According to DFT (PBEsol), B2 ruthenium monoaluminide in Pm3̄m ((001) biaxial strain, ε_∥ = +3%, ε_⊥ = 0) (remark: without LO-TO splitting) has a highest zone-center phonon of 288 cm⁻¹.

According to DFT (PBE), FeMoAs₂ in Pmn2₁ (ε_biax = -4.5% in the (100) plane) has a longest distance from Mo to its first shell of neighbours of 2.556 Å and a strain normal to the (100) plane of 6.045 %.

At the rev-vdW-DF2 level, K2Sn2PSb in P3m1 shows a lowest optical phonon at the zone centre (negative if imaginary) of 38.01 cm⁻¹.

At the DFT (PBE) level, Sr2HfRuO6 in P4/mmm shows a formation energy of -2.56 eV per atom.

At the PET-OMAD-S (machine-learned potential) level, rock-salt HfC in Fm-3m (-1% biaxial strain in the (001) plane) (remark: without LO-TO splitting) shows a highest zone-center phonon of 437 cm⁻¹.

According to DFT-LDA, ordered NaBr₀.₇₅Cl₀.₂₅ in Pm3̄m has an electron effective mass of 0.32 electron masses.

Measurements on Pb0.5Sr0.5TiO3 (alloy) find an optical gap of 3.55 eV (film). According to HSE03, SrPbTi₂O₆ in P4mm (under an applied pressure of 7.5 GPa) has a calculated band gap of 2.49 eV.

In experiments on MnGe (P213), the ordered moment is 1.81 μB (B20, for Mn, neutron powder diffraction). At the DFT (r2SCAN) level, manganese monogermanide in P2₁3 shows a density of states within about 0.2 eV of the Fermi level of 0.407 states/eV per atom, a spin polarisation near the Fermi level of -14.90 % and a largest spin moment on one atom of 2.510 μB.

At the DFT-LDA level, Pd2AuLi in Fm-3m shows a density of 12.00 g/cm³, a mean distance to the nearest neighbour of 2.656 Å, a lattice constant a of 6.133 Å and a mean distance from the Li site to its 8 nearest neighbours of 2.656 Å.

At the HSE06@PBE level, YInN₂ in R3̄m shows a calculated band gap of 2.76 eV.

According to DFT (r2SCAN), ordered SnS₀.₅Se₀.₅ in R3̄m (using the Ge₂SSe cell parameters) has a mean distance to the nearest neighbour of 2.730 Å and a mean distance from the Sn site to its 6 nearest neighbours of 2.752 Å.

At the DFT (PBEsol) level, HfTiNbN₃ in Imm2 (sheared by +4.5% between the [010] and [100] axes) shows a density of states within about 0.2 eV of the Fermi level of 0.365 states/eV per atom, an energy relative to the unstrained cell of 8.725 meV/atom and a shear stress of 5.933 GPa.

According to PET-MAD-S 1.6 (machine-learned potential), ordered Sc₀.₂₅In₀.₇₅N in Cm has a formation energy of -0.56 eV per atom.

According to DFT (PBEsol), TiNb3WC5 in R3m has a density of 8.909 g/cm³, a mean distance to the nearest neighbour of 2.188 Å, a lattice constant a of 3.113 Å, a lattice constant c of 38.02 Å and a mean distance from the Ti site to its 6 nearest neighbours of 2.177 Å.

At the DFT-LDA level, WTi₂VS₈ in Cmm2 (ε_biax = +2.4% in the (001) plane) shows a density of states within about 0.4 eV of the Fermi level of 0.616 states/eV per atom, an energy relative to the unstrained cell of 13.79 meV/atom and a mean in-plane stress, positive in tension of 4.968 GPa.

At the DFT (PBEsol) level, ordered In₀.₇₅Al₀.₂₅P in Pmm2 shows a transverse speed of sound in a polycrystal of 2.865 km/s and an elastic Debye temperature of 329.8 K.

At the PET-OMat-S (machine-learned potential) level, MnFe2Ni9 in P4/mmm shows a bulk modulus of 168 GPa.

According to DFT (r2SCAN), NaCl-type scandium monosulphide has a density of states within about 0.2 eV of the Fermi level of 0.518 states/eV per atom and a mean Fermi velocity of 7.493 10⁵ m/s.

According to DFT (r2SCAN), Sc₃Al in P6₃/mmc has a lattice constant a of 6.313 Å, a lattice constant c of 5.042 Å, a density of 3.089 g/cm³ and a mean distance to the nearest neighbour of 3.062 Å.

According to DFT (r2SCAN), HfZrVN₃ in P3m1 (remark: doubtful) has a volume of 10.8 Å³ per atom.

Measurements on AlAs (F-43m) find a shear modulus of 44 GPa, a Young's modulus of 116 GPa, a Poisson's ratio of 0.27 and a longitudinal speed of sound of 5.7 km/s (approximate, derived from GaAs/AlAs superlattice line frequencies with elastic model, along growth axis, Raman folded acoustic phonons). At the DFT (PBE) level, NaCl-type aluminium arsenide shows a density of states within about 0.2 eV of the Fermi level of 0.417 states/eV per atom, a mean Fermi velocity of 7.411 10⁵ m/s, a shear modulus (Hill average) of 33.19 GPa, a Young's modulus (Hill average) of 87.78 GPa, a Poisson's ratio (Hill average) of 0.322 and a longitudinal speed of sound in a polycrystal of 5.283 km/s.

At the MACE-MPA-0+D3(BJ) (machine-learned potential) level, CaMgOS in Cm shows an elastic Debye temperature of 352.3 K.

When unstrained SrTiO3 (cubic perovskite, Pm-3m) is measured, the smallest direct gap is 3.77 eV (single crystal, 300 K, spectroscopic ellipsometry). At the PBE0 level, cubic strontium titanium trioxide in Pm3̄m (ε_biax = -1.6% in the (001) plane) shows a calculated smallest direct gap of 4.436 eV.

At the DFT (PBEsol) level, calcite-type magnesium carbonate shows an electron effective mass of 1.14 electron masses.

At the DFT-LDA level, ordered Si₀.₅Ge₀.₄Sn₀.₁ in R3m (under an applied pressure of 2 GPa) shows a volume of 21.6 Å³ per atom.

At the DFT (PBEsol) level, LiAu2Sb2 in I4/mmm shows a density of states within about 0.2 eV of the Fermi level of 0.280 states/eV per atom.

At the DFT (PBEsol) level, ordered In₀.₃₇₅Al₀.₆₂₅P in P3m1 shows a hole mass (harmonic mean over directions) of 0.353 m_e.

According to DFT (r2SCAN), Sr2NCl in R-3m (+2% biaxial strain in the (0001) plane) has a calculated band gap of 2.15 eV.

According to DFT-LDA, ordered PbSe₀.₅Te₀.₅ in P4mm (uniaxial strain ∥ [001]: +1%, transverse dimensions constant) has a lowest optical phonon at the zone centre (negative if imaginary) of -26.96 cm⁻¹.

According to DFT (PBE), ordered NiGe₀.₂₅Si₀.₇₅ in R3 (ε_biax = +1.5% in the (0001) plane) (remark: doubtful) has a density of states within about 0.2 eV of the Fermi level of 0.351 states/eV per atom.

At the DFT-LDA level, a sheet of Nb2CS2 shows a calculated band gap of 0.00 eV.

According to rVV10, TaNb₃CN₃ in Pmm2 (+0.5% strain applied along the [001] axis) has a density of states within about 0.2 eV of the Fermi level of 0.375 states/eV per atom.